Simulation summary

| Formula | Symmetry | System | Theory | Remark | Result | experiment |
|---|---|---|---|---|---|---|
| lanthanum iron phosphide LaFe2P2 | I4/mmm, no. 139 | - | PBEsol | - | density 6.791 g/cm³; mean distance to the nearest neighbour 2.367 Å; lattice constant a 3.785 Å; lattice constant c 10.67 Å; mean distance from the Fe site to its 4 nearest neighbours 2.181 Å | a = 3.838, c = 11.006 Å (295 K) |
| Hf2Zr2Si3Ge | Pm, no. 6 | -2.4% equibiaxial strain in (001) | PBEsol | - | longest distance from Zr to its first shell of neighbours 2.984 Å; strain normal to the (001) plane 2.338 % | - |
| Ga2Al4PAs5 | P3m1 | +1.2% shear strain between [0001] and [1-100] | MACE-MPA-0 (machine-learned potential) | - | energy relative to the unstrained cell 0.296 meV/atom; shear stress 0.342 GPa | - |
| Pt3S2Se4 | Cm, no. 8 | - | GFN1-xTB (tight binding) | doubtful: it relaxed to a cell whose proportions differ from the given one's by over 8% | volume 18.9 Å³ per atom | - |
| Na4H3F | Pm-3m, no. 221 | under uniaxial strain of +1% in the [110] direction | PBEsol | - | energy relative to the unstrained cell 0.192 meV/atom; uniaxial stress, positive in tension 0.520 GPa | - |
| NbSSe | - | 2D sheet | LDA | - | work function 6.03 eV | - |
| gallium yttrium nitride GaY2N3 | P3m1, no. 156 | - | RPBE | - | volume 16.7 Å³ per atom | - |
| MnOF | Pnma, no. 62 | -1% equibiaxial strain in (100) | rev-vdW-DF2 | - | lattice constant a 11.44 Å; lattice constant b 3.681 Å; lattice constant c 3.204 Å; density 4.426 g/cm³; mean distance to the nearest neighbour 1.896 Å; shortest distance from Mn to its first shell of neighbours 1.893 Å | - |